DFT-HSE06 run on CdPo in F-43m finished: calculated lowest direct bandgap = 0.18 eV
DFT-HSE06 run on Sn5S6 (tin sulfide) in P-1 finished: calculated lowest direct bandgap = 1.33 eV, calculated band gap with SOC = 1.11 eV
DFT-HSE06 run on AgCd2GaSe4 (silver cadmium gallium selenide) in I-42m finished: calculated lowest direct bandgap = 1.44 eV [measured: AgCd2GaSe4 (Pmn21): band gap = 1.7 eV (293 K, optical absorption edge)]
DFT-HSE06 run on CaAs2 (calcium arsenide) in Pna21 finished: calculated lowest direct bandgap = 1.63 eV
DFT-HSE06 run on Cs2MnSn3O8 (cesium manganese tin oxide) in R3m finished: calculated lowest direct bandgap = 2.16 eV, density ρ = 5.24 g/cc, E_hull (compound itself excluded from the hull) = -9 meV/atom
DFT-HSE06 run on RbCO2F in P21/m finished: calculated lowest direct bandgap = 7.08 eV
DFT-HSE06 run on Ba3InAs3 (barium indium arsenide) in Pnma finished: calculated lowest direct bandgap = 1.05 eV, calculated band gap with SOC = 0.96 eV
DFT-HSE06 run on Sb3AsS6 in Pmc21 finished: calculated lowest direct bandgap = 1.47 eV
DFT-HSE06 run on Y3GaO6 (yttrium gallium oxide) in Cmc21 finished: calculated lowest direct bandgap = 5.57 eV, calculated band gap with SOC = 5.45 eV [measured: band gap = 5.49 eV (powder, UV-visible absorption)]
DFT-HSE06 run on Li3AgSe2 (lithium silver selenide) in Ibam finished: calculated lowest direct bandgap = 3.15 eV
DFT-HSE06 run on GeSbSe in C2/m finished: calculated lowest direct bandgap = 1.14 eV, calculated band gap with SOC = 0.53 eV
DFT-HSE06 run on RbLiMoO4 (rubidium lithium molybdenum oxide) in P63 finished: calculated lowest direct bandgap = 6.09 eV, calculated band gap with SOC = 6.05 eV
DFT-HSE06 run on ZnSr2TeO6 in I4/m finished: calculated lowest direct bandgap = 3.51 eV [measured: ZnSr2TeO6 (C2/m): band gap = 4.14 eV (powder, 298 K, diffuse reflectance)]
r2SCAN+U run on BaMn3Ti18O38 in R-3 finished: calculated lowest direct bandgap = 0.49 eV
DFT-HSE06 run on NaInTe2 (sodium indium telluride) in I4/mcm finished: calculated lowest direct bandgap = 1.59 eV, density ρ = 5.16 g/cc, E_hull (compound itself excluded from the hull) = 20 meV/atom
DFT-HSE06 run on W2BaTeO9 in P21 finished: calculated lowest direct bandgap = 4.75 eV, calculated band gap with SOC = 4.54 eV
DFT-HSE06 run on ferberite (FeWO4) in P2/c finished: calculated lowest direct bandgap = 2.36 eV, density ρ = 7.52 g/cc, E_hull (compound itself excluded from the hull) = -67 meV/atom [measured: density = 7.51 g/cm³ (ferberite)]
DFT-HSE06 run on α-PbO2-type CaCl2 finished: calculated lowest direct bandgap = 7.11 eV [measured: CaCl2 (Pnnm): band gap = 10.5 eV (single crystal, XPS and quantum yield)]
DFT-HSE06 run on Y2MoO6 (yttrium molybdenum oxide) in P212121 finished: calculated lowest direct bandgap = 3.95 eV
DFT-HSE06 run on CuHg2GaS4 in I-4 finished: calculated lowest direct bandgap = 1.02 eV, calculated band gap with SOC = 1.01 eV, density ρ = 6.21 g/cc, E_hull (compound itself excluded from the hull) = 7 meV/atom
DFT-HSE06 run on Y2O2Te in I4/mmm finished: calculated lowest direct bandgap = 3.03 eV
DFT-HSE06 run on Ga2GeSe in I-42d finished: calculated lowest direct bandgap = 1.28 eV
DFT-HSE06 run on BaSiO3 in P21/c finished: calculated lowest direct bandgap = 6.49 eV
DFT-HSE06 run on Cd2SiTe4 in I-42m finished: calculated lowest direct bandgap = 2.45 eV